Simulation summary

## MgZnTe2 [Pmc21, orthorhombic], biaxial ε∥ = -1.2%, (100) plane
CHGNet 0.3.0 (machine-learned potential) results
volume: 32 Å³ per atom

## HfAu3 [I4/mmm, tetragonal]
HSE06 hybrid DFT results
calculated band gap: 0.0 eV

## FeAl2Si [P63/mmc, hexagonal]
SevenNet-l3i5 (machine-learned potential) results
bulk modulus: 133 GPa

## YSc2InN4 [P-42m, tetragonal]
mTASK results
mean electron mass: 0.31 electron masses

## CuGaSn [F-43m, cubic]
HSE06 hybrid DFT results
remark: doubtful: it includes the strain energy of another functional's geometry
energy of formation: 0.0 eV per atom

## ZnTiO3 [Cmc21]
DFT (PBEsol) results
volume: 10 Å³ per atom

## Cd4SSe3 [R3m], -1% biaxial strain in the (0001) plane
HSE06 hybrid DFT results
calculated smallest direct gap: 1.515 eV
energy relative to the unstrained cell: 1.603 meV/atom
mean in-plane stress, positive in tension: -0.920 GPa

## La4Ti3O12 [R-3], +2.4% biaxial strain in the (11-20) plane, other dimensions held
r2SCAN meta-GGA results
lowest optical phonon at the zone centre (negative if imaginary): 57.70 cm⁻¹
mean electronic relative permittivity: 5.428
long-wavelength refractive index (mean over directions): 2.330

## TaRh2 [Cmmm, orthorhombic], biaxial ε∥ = -1.6%, (001) plane
r2SCAN meta-GGA results
lattice constant a: 3.849 Å
lattice constant b: 11.80 Å
lattice constant c: 3.868 Å
density: 14.62 g/cm³
mean distance to the nearest neighbour: 2.680 Å
shortest distance from Ta to its first shell of neighbours: 2.652 Å

## In2Ga3BP6 [Pmm2, orthorhombic], at the lattice parameters of In2Ga3BAs6
r2SCAN meta-GGA results
remark: without LO-TO splitting
top optical phonon: 564 cm⁻¹

## Mg6CdO7 [Immm, orthorhombic], at the lattice parameters of Mg6ZnO7
HSE06 hybrid DFT results
calculated smallest direct gap: 5.218 eV

## FeNi3 [I4/mmm, tetragonal]
MACE-MPA-0 (machine-learned potential) results
volume: 11 Å³ per atom
experimental value: FeNi3 (Pm-3m): volume 11.14 Å³/atom (diffraction)

## ScNb2Si [P4/mmm, tetragonal]
HSE06 hybrid DFT results
lowest optical phonon at the zone centre (negative if imaginary): 145.3 cm⁻¹

## HfAg2 [P4/nmm, tetragonal], at 2.5 GPa
r2SCAN meta-GGA results
change in volume: -2.157 %

## AlB2-type TiB2 [P6/mmm, hexagonal], -0.75% uniaxial deformation along [11-20]
r2SCAN meta-GGA results
lowest optical phonon at the zone centre (negative if imaginary): 518.5 cm⁻¹

## Ta3CuZn2 [P4/mmm, tetragonal]
AM05 results
volume: 15 Å³ per atom